Simulation summary

At the PBE level, a neutral La-on-Pt antisite (next to 4 Bi, 1 La and 3 Lu) in LuLaPt2Bi2 (R3m) (24-atom cell) shows an average outward displacement of the defect's nearest neighbors of 0.175 Å and a largest atomic shift in the host crystal of 0.270 Å.
At the PBE level, the point defect As_Ge in Si₂CGe (P-4m2) (1 out of 8) (remark: doubtful: it includes the strain energy of another functional's geometry) shows a ΔE_sub of 0.10 eV.
At the SCAN level, rock-salt tin(II) selenide(001) (Fm-3m) (6.0 Å thick film) shows a CBM depth below vacuum of 3.30 eV. Measurements on SnSe (orthorhombic (GeS-type, Pnma)) find an electron affinity of 4.03 eV ((100) face, photoemission plus optical absorption).
According to PET-OMat-S (machine-learned potential), SnGe₂Te₃(010) (Cm) (8.6 Å thick film) has a surface energy σ of 0.20 J/m².
At the PBEsol level, the point defect V_B× in boron nitride (BN) (Cmc2₁) (-3% biaxial strain in the (10-10) plane, 32-atom supercell) shows an average outward displacement of the defect's nearest neighbors of 0.103 Å and a largest atomic shift in the host crystal of 0.142 Å.
According to HSE06@PBE, a 2D sheet of indium(II) sulfide (InS) (P6₃/mmc) (3-layer-thick film) has an ionization potential (IP) of 6.45 eV.
At the PBE+SOC level, TiGe (P6₃/mmc) shows a Fermi-level density of states of 0.246 states/eV per atom and an average electron speed at the Fermi level of 3.374 10⁵ m/s.
According to r2SCAN, a 2D sheet of WVSe₄ has a net magnetization of 0.16 μ_B/atom.
At the LDA level, the (110) surface of lanthanum(III) hydride (LaH₃) (Fm-3m) (11.8 Å thick film) shows an ionization potential (IP) of 2.89 eV.
According to r2SCAN+D3(BJ), the point defect Hfᵢ× in Hf₂ZrS₄Se₂ (C2/m) (27-atom host supercell, chemical potentials taken from the elemental phases) has an E_f of -1.33 eV.
At the PET-OMat-S (machine-learned potential) level, InGa2P2As (Imm2) shows a Debye characteristic temperature from elastic data of 330.4 K.
At the PBEsol level, the (100) surface of hafnium titanate (HfTiO₄) (C2/m) (15.0 Å thick film) shows an ionization potential (IP) of 6.06 eV.